DFT results

crystal	symmetry	functional	result	experiment
MnKF₅	P4/mmm	r2SCAN	maximum local moment m_max 2.38 Bohr magnetons; spontaneous magnetization 0.00 T; min(E_non-FM) − E_FM -11 meV per magnetic atom	-
Ni₂TlSe₃	P3̄m1	PBE	calculated density 6.98 g/cm³; energy relative to the most stable decomposition products -21 meV per atom; energy of cohesion 3.57 eV atom⁻¹; N(E_F) 0.07 per eV per atom	-
Sn₄Mn₆YGe₂	P6/mmm	r2SCAN	volume per atom 18.3 Å³ per atom	-
delafossite FeCuO₂	-	r²SCANh	net spin moment 0.00 Bohr magnetons per atom	saturation moment per atom 1.25 μB (delafossite, rhombohedral, powder, in a saturating field, 8 K, pulsed-field magnetization)
tetragonal LaOF	P4/nmm	HSE06	theoretical lowest direct bandgap 6.41 eV	-
In₂Na₂GeSe₆	Cc	r²SCAN+rVV10	E_form -0.82 eV atom⁻¹	-
Gd₃O₄	C2/m	PBE	theoretical bandgap 0.40 eV	-
Cs₂TeO₃	P3̄	r²SCANh	theoretical bandgap 4.64 eV	-
Ga₃CuBaN₄	Cm	r2SCAN	net spin moment 0.00 Bohr magnetons per atom	-
AuIrHfLi	F4̄3m	r2SCAN	volume per atom 16.2 Å³ per atom	-
InPd₄	I4/m	r2SCAN	bulk modulus K 166 GPa	-
FeMnAgO₄	P2/c	r²SCAN+U	E_form -1.42 eV atom⁻¹	-
BiRbF₆	Fm3̄m	r2SCAN	theoretical bandgap 4.22 eV	-
InAgF₄	I4̄m2	PBE	volume per atom 19.1 Å³ per atom	-
ZrNaCsS₃	Cmcm	r²SCAN+rVV10	E_form -1.72 eV atom⁻¹	-
Ca3MnS4	P4/nmm	a learned potential, on a structure that the potential relaxed and DFT didn't	volume of the MLFF-optimized structure without DFT optimization 23.04 Å³ per atom; MLIP formation energy (MLIP-relaxed structure, no DFT relaxation) -2.028 eV atom⁻¹; energy relative to competing phases from a machine-learning potential, on a geometry optimized with the potential but not with DFT 107 meV per atom	-